Computed values

With PBEsol, we obtain for wurtzite zinc telluride (+1.2% biaxial strain in the (10-10) plane) a volume per atom of 28.3 Å³ per atom. Experimentally, unstrained ZnTe (P63mc) has a volume of 27.59 Å³/atom (diffraction).
With HSE06, we obtain for CaZr2Ni2 (No. 139) a volume per atom of 20.2 Å³ per atom.
Calculations on tetracobalt nitride (No. 221) (+1.6% biaxial strain in the (001) plane) with r2SCAN+rVV10 yield a volume per atom of 10.3 Å³ per atom.
Calculations on InGa5PAs5 (No. 156) with PET-MAD-S 1.6 (machine-learned potential) yield a volume per atom of 23.3 Å³ per atom.
Calculations on Al2SnTe (No. 122) with PET-OMAD-S (machine-learned potential) yield a volume per atom of 29.9 Å³ per atom.
With PET-OMAD-S (machine-learned potential), we obtain for ordered Sb2S2.5Te0.5 (No. 12) a volume per atom of 33.0 Å³ per atom.
Calculations on IrAg2In3 (P2/m) with HSE06 yield a volume per atom of 19.2 Å³ per atom.
With optB88-vdW, we obtain for ZrTaMo2 (No. 225) a volume per atom of 17.6 Å³ per atom.
With PBEsol, we obtain for Ga2AsSb (I-42d) a volume per atom of 25.4 Å³ per atom.
Calculations on ZnGa2SiN4 (No. 25) with optPBE-vdW yield a volume per atom of 11.3 Å³ per atom.
With r2SCAN, we obtain for NiPt (No. 221) a volume per atom of 12.9 Å³ per atom.
With HSE06, we obtain for Sc6CoNi3Zn2 (No. 107) (+1.6% biaxial strain in the (001) plane) a volume per atom of 16.9 Å³ per atom.
Calculations on In2B2NSb3 (No. 156) with r2SCAN yield a volume per atom of 21.6 Å³ per atom.
Calculations on Mg5ZnO6 (No. 115) (at 1.5 GPa) with r2SCAN yield a volume per atom of 14.2 Å³ per atom.
With HSE06+D3(BJ), we obtain for Bi2SSeCl2 (No. 8) a volume per atom of 27.6 Å³ per atom.
With Hartree-Fock, we obtain for Ga4SnSb2Te (No. 121) (at 8 GPa) a volume per atom of 27.5 Å³ per atom.
With r2SCAN, we obtain for copper aluminum oxide (No. 166) a volume per atom of 9.2 Å³ per atom. In experiments on CuAlO2 (R-3m), the volume is 10.04 Å³/atom (diffraction).
Calculations on MgWSe4 (No. 15) with rVV10 yield a volume per atom of 25.5 Å³ per atom.
Calculations on In2AlGaB2N6 (No. 1) (at 1.5 GPa) with PBEsol yield a volume per atom of 11.0 Å³ per atom.
Calculations on zinc-blende Si0.5Ge0.5 (+1.5% uniaxial strain along [110]) with WC yield a volume per atom of 21.6 Å³ per atom.
Calculations on Ga2AlAs3 (P3m1) with PBEsol yield a volume per atom of 22.7 Å³ per atom.
Calculations on Y3AsS2 (No. 164) with PBEsol yield a volume per atom of 21.5 Å³ per atom.
With HISS, we obtain for ZnGePAs (R3m) (at 2 GPa) a volume per atom of 20.7 Å³ per atom.
With N12, we obtain for LuNbSe4 (No. 15) a volume per atom of 23.3 Å³ per atom.
Calculations on Sc3HfZr2Ir6 (No. 12) with HSE06 yield a volume per atom of 17.1 Å³ per atom.
Calculations on YZn2Ga2 (I4/mmm) with N12 yield a volume per atom of 17.6 Å³ per atom.
With r2SCAN+D3(BJ), we obtain for Se4O9 (No. 148) a volume per atom of 12.6 Å³ per atom.
With r2SCAN, we obtain for YNiAs (No. 187) a volume per atom of 18.2 Å³ per atom.
Calculations on ZnInGaTe2Se2 (C2) with PBEsol yield a volume per atom of 28.2 Å³ per atom.
With PBEsol, we obtain for barium cyanamide (No. 166) (+0.5% biaxial strain in the (0001) plane) a volume per atom of 20.2 Å³ per atom.
With PBEsol, we obtain for Nb2Ta2CN2 (No. 44) a volume per atom of 11.9 Å³ per atom.
Calculations on Mg2Zn3S4Se (No. 160) with PBEsol yield a volume per atom of 21.2 Å³ per atom.